| formula | symmetry | method | remark | result | experimental value |
|---|---|---|---|---|---|
| tetragonal KMn2SbSe | I4mm, no. 107 | r2SCAN | - | site magnetic moment (max.) 4.08 μ_B; magnetisation μ0M 0.00 T; E(lowest non-FM order) − E(FM) -382 meV per magnetic atom | - |
| tetragonal TbMn2Si2 | I4/mmm, no. 139 | r2SCAN | 4f moments left out | site magnetic moment (max.) 3.20 μ_B; magnetisation μ0M 0.00 T; magnitude of the spin polarisation of the Fermi-level density of states 0.0 %; E(lowest non-FM order) − E(FM) -38 meV per magnetic atom | ordered moment = 8.9 μB (for Tb, at 4.2 K, by neutron diffraction, on a powder), saturation moment per atom = 1.12 μB (ThCr2Si2 type, powder, 4.2 K, at 20 kOe, Faraday method) |
| Hf2TiPb | I4/mmm | r2SCAN | - | site magnetic moment (max.) 1.04 μ_B; magnetisation μ0M 0.00 T; magnitude of the spin polarisation of the Fermi-level density of states 0.0 %; E(lowest non-FM order) − E(FM) -32 meV per magnetic atom | - |
| tetragonal V2FeH2 | I4/mmm, no. 139 | r2SCAN | - | site magnetic moment (max.) 2.90 μ_B; magnetisation μ0M 0.00 T; magnitude of the spin polarisation of the Fermi-level density of states 0.0 %; E(lowest non-FM order) − E(FM) -60.6 meV per magnetic atom | - |
| CuBeF4 | Pnma | r2SCAN+rVV10 | the magnetic order is undecided | site magnetic moment (max.) 0.79 μ_B; magnetisation μ0M 0.00 T; E(lowest non-FM order) − E(FM) 0.0 meV per magnetic atom | - |
| tetragonal K2MoCl6 | I4/mmm, no. 139 | r2SCAN+rVV10 | - | site magnetic moment (max.) 1.33 μ_B; magnetisation μ0M 0.00 T | - |
| Nb6GaPb | Pm-3 | r2SCAN | the magnetic order is undecided | site magnetic moment (max.) 0.14 μ_B; magnetisation μ0M 0.13 T; magnitude of the spin polarisation of the Fermi-level density of states 4 %; E(lowest non-FM order) − E(FM) 4 meV per magnetic atom | - |
| tetragonal NaMnSb | P4/nmm, no. 129 | r2SCAN | - | site magnetic moment (max.) 4.16 μ_B; magnetisation μ0M 0.00 T; E(lowest non-FM order) − E(FM) -330 meV per magnetic atom | ordered moment = 4.08 μB (for Mn, at 24 K, by neutron diffraction) |
| hexagonal RaBaNi2O6 | P63/mmc, no. 194 | r2SCAN+U | - | site magnetic moment (max.) 0.67 μ_B; magnetisation μ0M 0.00 T; magnitude of the spin polarisation of the Fermi-level density of states 89 %; E(lowest non-FM order) − E(FM) 21 meV per magnetic atom | - |
| LiMn2P2 | P-4m2 | r2SCAN | - | site magnetic moment (max.) 3.93 μ_B; magnetisation μ0M 0.00 T; magnitude of the spin polarisation of the Fermi-level density of states 0.0 %; E(lowest non-FM order) − E(FM) -43.8 meV per magnetic atom | - |
| cubic antiperovskite Mn3AgN | - | r2SCAN | - | site magnetic moment (max.) 3.30 μ_B; magnetisation μ0M 1.96 T; magnitude of the spin polarisation of the Fermi-level density of states 19 %; E(lowest non-FM order) − E(FM) 12.1 meV per magnetic atom | ordered moment = 3.1 μB (powder, for Mn, 4.2 K, neutron diffraction) |
| tetragonal LiNi2FeO4 | I4/mmm, no. 139 | r2SCANh | - | site magnetic moment (max.) 3.95 μ_B; magnetisation μ0M 0.00 T; E(lowest non-FM order) − E(FM) -133 meV per magnetic atom | - |
| orthorhombic MoCrP2 | Imm2, no. 44 | r2SCAN | - | site magnetic moment (max.) 1.26 μ_B; magnetisation μ0M 0.00 T; magnitude of the spin polarisation of the Fermi-level density of states 0.0 %; E(lowest non-FM order) − E(FM) -18 meV per magnetic atom | - |
| GdGeSbO6 | P312 | r2SCAN | the magnetic order is undecided | site magnetic moment (max.) 6.88 μ_B; magnetisation μ0M 0.73 T; E(lowest non-FM order) − E(FM) 0.0 meV per magnetic atom | - |
| cubic TiIrGa | F-43m, no. 216 | r2SCAN | - | site magnetic moment (max.) 0.74 μ_B; magnetisation μ0M 0.28 T; magnitude of the spin polarisation of the Fermi-level density of states 53 %; E(lowest non-FM order) − E(FM) 48 meV per magnetic atom | - |
| monoclinic Tc2FeP4 | Cm, no. 8 | r2SCAN | - | site magnetic moment (max.) 1.24 μ_B; magnetisation μ0M 0.00 T; magnitude of the spin polarisation of the Fermi-level density of states 0.0 %; E(lowest non-FM order) − E(FM) -6 meV per magnetic atom | - |